Within HSE06@PBE, the (010) surface of HfZrO4 (Pmmn) (3.6 Å film) is found to have a computed E_g^dir of 5.561 eV.
CdZnTe₂ (R3m) was studied in HSE06@PBE, where its computed E_g^dir equals 1.326 eV.
Within HSE06@PBE, a 2D form of delta-GaSe (3 monolayers) is found to have a computed E_g^dir of 1.994 eV. As measured, GaSe (P63mc) has a band gap of 3.5 eV (film, 1 layer, 77 K, scanning tunnelling spectroscopy).
Within PBE, Cd2SeTe (P3m1) is found to have a computed E_g^dir of 0.243 eV.
KHS (P2₁/m) was studied in HSE06, where its computed E_g^dir equals 4.571 eV.
Within MS2, TiGeO₄ (I4₁/a) is found to have a computed E_g^dir of 3.114 eV.
GaN was studied in PBE0@PBE, where its computed E_g^dir equals 3.863 eV. In the lab, it shows a band gap of 3.45 eV (wurtzite, 298 K).
Within HSE06@PBE, the (11-20) facet of Zn₃STe₂ (P3m1) (4.1 Å thick) is found to have a computed E_g^dir of 3.473 eV.